First-principles data

## NdFeO3 perovskite
r2SCAN+U results
remark: 4f moments left out
largest atom-resolved magnetic moment: 3.93 μB
magnetic polarization J: 0.00 T
energy of the lowest non-ferromagnetic order relative to the ferromagnetic state: -228 meV per magnetic atom
experiment: ordered moment = 4.57 μB (orthorhombic perovskite, powder, for Fe, neutron diffraction), saturation magnetisation = 0.00616 T (orthoferrite (perovskite), 298 K, weak net moment of canted antiferromagnet)

## Th2NiC (space group Cmcm, no. 63), (111) slab, NM calculation
r²SCAN results
specific surface energy: 1.1 J m-2

## cubic GeTe
r²SCAN results
volume: 27 Å^3/atom
experiment: volume = 27.16 Å³/atom (diffraction)

## CsSmMnSe3 (space group Cmcm, no. 63)
HSE06 results
remark: 4f levels left out
calculated minimum direct band gap: 2.93 eV

## Hf2MnSi2 (space group C2/m)
r²SCAN results
G: 96 GPa
Young's modulus of elasticity: 234 GPa

## NaSb3O4I2 (space group Amm2, no. 38)
r²SCAN results
G: 27 GPa
Young's modulus of elasticity: 67 GPa

## La3PN5 (space group P3m1, no. 156)
r2SCAN+rVV10 results
net spin moment: 0.0 μ_B/atom

## defect chalcopyrite ZnIn2Te4, (103) slab
r2SCAN+rVV10 results
specific surface energy: 0.5 J m-2

## LiMgAs (space group P4/nmm, no. 129)
r²SCAN results
volumetric mass density: 2.89 g/cm³
signed distance to the hull of all other phases (positive above): 131 meV per atom
atomisation energy per atom: 2.82 eV/atom

## ZrRh3Ge2 (space group P21/m)
r²SCAN results
volumetric mass density: 9.81 g/cm³
signed distance to the hull of all other phases (positive above): 16 meV per atom
atomisation energy per atom: 5.75 eV/atom
density of states at the Fermi level: 0.35 per eV per atom

## V4SiC2 (space group Cmcm, no. 63)
r²SCAN results
volume: 11 Å^3/atom

## MgCr2O4 (space group Fd-3m)
PBEsol results
volumetric mass density: 4.48 g/cm³
signed distance to the hull of all other phases (positive above): -14 meV per atom
experiment: density = 4.39 g/cm³ (293 K)

## Tl2ZrSe3 (space group P21/m)
HSEsol results
net spin moment: 0.0 μ_B/atom

## cubic perovskite CsCaCl3 (space group Pm-3m)
r2SCAN+rVV10 results
net spin moment: 0.0 μ_B/atom

## Cs2WSe4 (space group Pnma, no. 62), (010) slab
r2SCAN+rVV10 results
specific surface energy: 0.2 J m-2

## orthorhombic SiS2
r2SCAN+rVV10 results
net spin moment: 0.0 μ_B/atom

## Ba2SrPd (space group Immm, no. 71)
r²SCAN results
compression modulus: 13 GPa

## Cu2Al2SeS3 (space group C2)
AFQMC on cohesion (with the RPA's size correction) results
E_coh (AFQMC): 4.236 eV/atom
relative correlation contribution to the cohesive energy: 39 %

## KZn(CO3)F (space group P-6c2, no. 188)
r2SCAN+rVV10 results
compression modulus: 66 GPa

## MnV2O4 (space group Fd-3m, no. 227)
r²SCAN results
G: 47 GPa
Young's modulus of elasticity: 129 GPa

## CeCu2Si2 (space group I4/mmm, no. 139)
r²SCAN results
largest atom-resolved magnetic moment: 0.80 μB
magnetic polarization J: 0.00 T
absolute value of the spin polarization at E_F: 0.00 %
energy of the lowest non-ferromagnetic order relative to the ferromagnetic state: -10 meV per magnetic atom
experiment: ordered moment = 0.1 μB (for Ce, spin-density wave, stoichiometric, approximate, neutron scattering)

## gamma-P3N5
r²SCAN results
G: 129 GPa
Young's modulus of elasticity: 298 GPa

## Na2MgBr4 (space group Cmmm, no. 65)
r²SCAN results
volumetric mass density: 3.24 g/cm³
signed distance to the hull of all other phases (positive above): 5 meV per atom
atomisation energy per atom: 3.08 eV/atom

## SrIr4B4 (space group P4_2/n, no. 86), (130) slab
r²SCAN results
work function: 4.3 eV

## B2 RuGa, (110) slab
r²SCAN results
specific surface energy: 1.9 J m-2

## Co21Ge2B6 (space group Fm-3m, no. 225)
PBEsol+DMFT at 600 K with a fixed double counting results
magnetic-ion contribution to the states at the poorer edge of the DMFT gap (0 if there is no gap or a wide band sets it): 0.00 %
site-averaged persistent magnetic moment μ_Co in DMFT: 0.40 μB

## sodalite-type Sr4Al6O12S, (110) slab
r²SCAN results
ionization energy: 4.3 eV

## MgRh8Sn2 (space group Immm)
PBEsol+DMFT at 600 K with a fixed double counting, paramagnetic results
band gap of the paramagnetic state from DMFT: 0.0 eV
DMFT mass renormalization: 1.22
DMFT electronic specific heat coefficient per formula unit: 31.4 mJ/(mol K²)
largest equal-time local moment ⟨m_z²⟩^(1/2) from dynamical mean-field theory (DMFT): 1.25 μB
maximum persistent local magnetic moment along one axis in the paramagnetic state (DMFT): 0.12 μB

## Dy2Mo2O7 (space group Fd-3m, no. 227), u: 3.4, double counting: following, bands: pbesol, kelvin: 600
PBEsol+DMFT at 600 K with U = 3.4 eV results
remark: 4f levels left out
magnetic-ion contribution to the states at the poorer edge of the DMFT gap (0 if there is no gap or a wide band sets it): 0.00 %

## Li2B2Se5 (space group Cmcm, no. 63), gap: HSE06, wavelength: 589, thickness: 500
an independent-particle absorption spectrum (r2SCAN, shifted to HSE06's gap) results
calculated energy of the absorption threshold above the fundamental gap: 0.35 eV
refractive index at a wavelength of 589 nm: 2.42
Δn(589 nm): 0.572

## ZnCN2 (space group I-42d, no. 122)
HSE06 results
Young's modulus calculated with HSE06: 66 GPa
HSE06 shear modulus G: 25 GPa
B: 76.9 GPa

## Ta3Pd7Au2 (space group I4/mmm), (116) surface
r²SCAN results
work function: 4.8 eV